Computed values

At the PBEsol+D3(BJ) level, orthorhombic CuSiSO2 (Pmc2_1) shows a net spin moment of 0.1 μ_B/atom.

According to HSEsol, monoclinic HfRb2Cl2I4 (C2/m) (+1% uniaxial deformation along [100], cell otherwise fixed) (remark: without LO-TO splitting) has a highest Γ-point phonon frequency of 297 cm⁻¹.

According to PET-MAD-S 1.6 (machine-learned potential), tetragonal ordered Si2.5Ge0.5C2 (I-4) has an average volume per atom of 12 Å^3/atom.

According to r²SCAN, tetragonal NbTi2N3 (I4/mmm) has a unit-cell edge length a of 3.047 Å, a lattice constant c of 12.89 Å, a density ρ of 6.401 g/cm³ and a nearest-neighbor distance averaged over all atoms of 2.110 Å.

According to r²SCAN, rhombohedral Al7P2As3Sb2 (R3m) has a min. optical phonon freq. at Γ (imag. as negative) of 38.59 cm⁻¹.

At the GGA-PBEsol level, NiZn2 (P-3m1) shows a min. optical phonon freq. at Γ (imag. as negative) of 95.10 cm⁻¹.

At the r²SCAN level, cubic Mo2W (Fd-3m) (remark: doubtful) shows a density ρ of 12.90 g/cm³.

According to SOGGA, cubic Li6PO5F (F-43m) (remark: doubtful) has a hole effective mass (harmonic mean over directions) of 3.722 m0.

According to GGA-PBEsol, orthorhombic NbTaGe (Fmmm) (+1% axial strain in the [001] direction) has a density of electronic states g(E) within roughly 0.2 eV on either side of the Fermi level of 0.658 states/eV per atom, an E_strain of 1.395 meV/atom and a uniaxial stress (+ tensile, − compressive) of 2.570 GPa.

At the PET-MAD-S 1.6 (machine-learned potential) level, tetragonal WMo2B2 (P4/mbm) (remark: without LO-TO splitting) shows a highest Γ-point phonon frequency of 545 cm⁻¹.

At the HSE level, trigonal Al2CaC2 (P-3m1) shows a theoretical band-gap energy of 1.6 eV.

According to r²SCAN, orthorhombic Cd3Be2SSe4 (Imm2) has an average volume per atom of 23 Å^3/atom.

At the PET-MAD-S 1.6+D3(BJ) (machine-learned potential) level, Au2BrI (P-421m) (at 2 GPa) shows an average volume per atom of 27 Å^3/atom.

At the r2SCAN+rVV10 level, Nb2S (P4/nmm) shows an average volume per atom of 17 Å^3/atom.

According to r2SCAN+SOC, monoclinic Au2AgTeSe3I (Cm) (+1.5% axial strain in the [001] direction) has an average volume per atom of 29 Å^3/atom.

According to GGA-PBEsol, rhombohedral Tl2Ga2In3P7 (R3m) has an average volume per atom of 24 Å^3/atom.

At the HSE level, rhombohedral HfZnAs2 (R-3m) shows a theoretical band-gap energy of 0.0 eV.

At the optB88-vdW level, rhombohedral Al4CoAs4Se (R3m) shows a density of electronic states g(E) within roughly 0.2 eV on either side of the Fermi level of 0.219 states/eV per atom, a near-EF spin polarization of -38.95 % and a maximum local spin moment of 2.162 μB.

At the GGA-PBEsol level, tetragonal ordered GdAs0.2Sb0.8 (I4/mmm) shows a transverse elastic wave velocity in the polycrystal of 2.170 km s⁻¹ and a Debye temperature (elastic) of 235.2 K.

According to GGA-PBEsol, rhombohedral ordered Sc0.5In0.5N (R3m) (+1.5% axial strain in the [0001] direction) has an E_strain of 1.781 meV/atom and a uniaxial stress (+ tensile, − compressive) of 2.764 GPa.

According to r²SCAN, monoclinic Fe5Si (C2/m) has a net spin moment of 2.1 μ_B/atom.

At the HSE level, hexagonal PbSnSeTe (P6_3mc) shows a theoretical band-gap energy of 0.9 eV.

At the r²SCAN level, D022 InPd3 (at 5 GPa) shows a unit-cell edge length a of 4.081 Å, a lattice constant c of 7.460 Å, a density ρ of 11.60 g/cm³, a nearest-neighbor distance averaged over all atoms of 2.764 Å, a shortest Pd nearest-neighbour distance of 2.764 Å and a longest Pd–X distance (X = first-shell neighbor) of 2.886 Å. Measurements on InPd3 (I4/mmm) at ambient pressure find a = 4.1, c = 7.476 Å.

According to PET-OMAD-S (machine-learned potential), InGa3Al2Sb6 (Pmm2) has a formation enthalpy of -0.1 eV per atom.